Computed values

orthorhombic metatelluric acid [P2₁2₁2₁], on the lattice of H2SeO4 by LDA → conduction-band effective mass 0.58 m_0
rhombohedral LiAuTa₂O₆ [R3] by GGA-PBEsol (remark: doubtful) → direction-averaged hole mass m_h (harmonic mean) 1.471 m_0
fcc Ir [Fm-3m] by LAK → near-Fermi-level density of states (DOS, window half-width ≈ 0.2 eV) 0.896 states/eV per atom, mean Fermi velocity ⟨v_F⟩ 8.050 10⁵ m/s
Sr3Mg3N4 [P2/m] by PET-OMat-S (machine-learned potential) → minimum optical phonon frequency ω_min at the Γ point (imaginary modes negative) 53.63 cm^-1
antiperovskite tetracobalt nitride by GGA-PBE (remark: doubtful: it includes the strain energy of another functional's geometry) → E_form 0.04 eV/atom
In5PAs4 [I-4m2] by GFN1-xTB (tight binding) → volume per atom 27.8 A^3/atom
Li2GeS3 [Cc] by r²SCAN → volume per atom 20.3 A^3/atom
trigonal ordered In₀.₅Ga₀.₅Sb [P3m1] by GGA-PBEsol → unit cell dimension a 4.472 Å, unit-cell parameter c 21.90 Å, theoretical density 5.620 g/cm3, avg. NN distance r_NN 2.703 Å, smallest separation between any gallium atom and another atom 2.649 Å
tetragonal MgSnGe₂O₄ [I4mm], at 0.5 GPa by LDA → volume per atom 14.6 A^3/atom
rhombohedral caesium oxide [R3̄m], +4.5% shear strain between [0001] and [1-100] by revPBE+D3(BJ) → strain energy per atom 0.517 meV/atom, stress in shear 0.091 GPa
Mg3Se2S [Imm2] by PET-OMAD-S (machine-learned potential) → E_form -1.28 eV/atom
monoclinic W₂MoSi₄Ge₂ [C2], -1.2% biaxial strain in the (001) plane by LAK → computed bandgap energy 0.15 eV
Ga3AlN4 [Pm], -1.5% biaxial strain in the (001) plane by HSE06@PBE → computed bandgap energy 3.60 eV [measured: Ga3AlN4 (alloy, P63mc): band gap = 3.95 eV (film, 106 nm, 300 K, spectroscopic ellipsometry)]
trigonal NiCuIn [P3m1] by SevenNet-0 (machine-learned potential) → E_form -0.04 eV/atom
hexagonal InGaBiI [P6₃mc] by GGA-PBE → E_form -0.12 eV/atom
hexagonal CeHgSn [P6₃mc] by GGA-PBEsol → theoretical density 10.14 g/cm3, avg. NN distance r_NN 3.009 Å, unit cell dimension a 4.974 Å, unit-cell parameter c 7.024 Å, mean Hg-site bond distance (CN = 7) 3.096 Å
trigonal TaNb₂C₃ [P3̄m1], +1.6% biaxial strain in the (0001) plane by GGA-PBE → near-Fermi-level density of states (DOS, window half-width ≈ 0.2 eV) 0.355 states/eV per atom, strain energy per atom 9.761 meV/atom, average in-plane normal stress (+ tensile, − compressive) 8.911 GPa
trigonal ScGe₂SbTe₅ [P3m1] by GLLB-SC → computed minimum vertical band gap 0.753 eV
trigonal ZrSi₃C₄ [P3m1] by GGA-PBEsol → E_form -0.08 eV/atom
orthorhombic Hf₂CoRu₃Si₄ [C222] by MACE-MPA-0 (machine-learned potential) (remark: without LO-TO splitting) → ω_max(Γ) 478 cm^-1
cubic ordered PbHf₀.₅Ti₀.₅O₃ [Fm3̄m] by GGA-PBE → direction-averaged hole mass m_h (harmonic mean) 0.444 m_0
Cd2SnGeO6 [R3], at 8 GPa by GGA-PBE → ΔV/V -4.748 %
GaAl3As4 [Amm2], -2.4% biaxial strain in the (100) plane by GGA-PBEsol (remark: without LO-TO splitting) → ω_max(Γ) 386 cm^-1
germanium monotelluride, nanosheet by LDA (remark: doubtful) → conduction-band effective mass 0.08 m_0
Si [Ia-3] by GFN1-xTB (tight binding) → volume per atom 20.2 A^3/atom [measured: volume = 18.26 Å³/atom (diffraction)]
hexagonal phosphorus(V) fluoride [P6₃/mmc], +6.75% shear strain between [1-100] and [0001] by rev-vdW-DF2 → conduction-band effective mass 0.73 m_0
B2 NiGa by GGA-PBEsol (remark: without LO-TO splitting) → ω_max(Γ) 214 cm^-1
tetragonal YB₂C₂ [P4/mbm] by GGA-PBEsol → near-Fermi-level density of states (DOS, window half-width ≈ 0.2 eV) 0.181 states/eV per atom
rhombohedral TiWCP [R3m] by PET-MAD-S 1.6 (machine-learned potential) → elastic stiffness c44 125.8 GPa, VRH Poisson's ratio 0.275, aggregate compressional wave velocity V_P 6.318 km s⁻¹, transverse sound velocity v_t of the polycrystalline aggregate 3.519 km s⁻¹, Debye temperature Θ_D from the average sound velocity 500.1 K
Al2PAs [R3m], -3% biaxial strain in the (0001) plane by GFN1-xTB (tight binding) → volume per atom 20.6 A^3/atom
monoclinic Ta₃Nb₄N₇ [C2/m], at 3 GPa by LDA → near-Fermi-level density of states (DOS, window half-width ≈ 0.4 eV) 0.376 states/eV per atom
MgCd3Te4 [Cm], Cm order with 46% unlike pairs by PET-OMat-S (machine-learned potential) → energy relative to the Pm ordering -0.103 meV/atom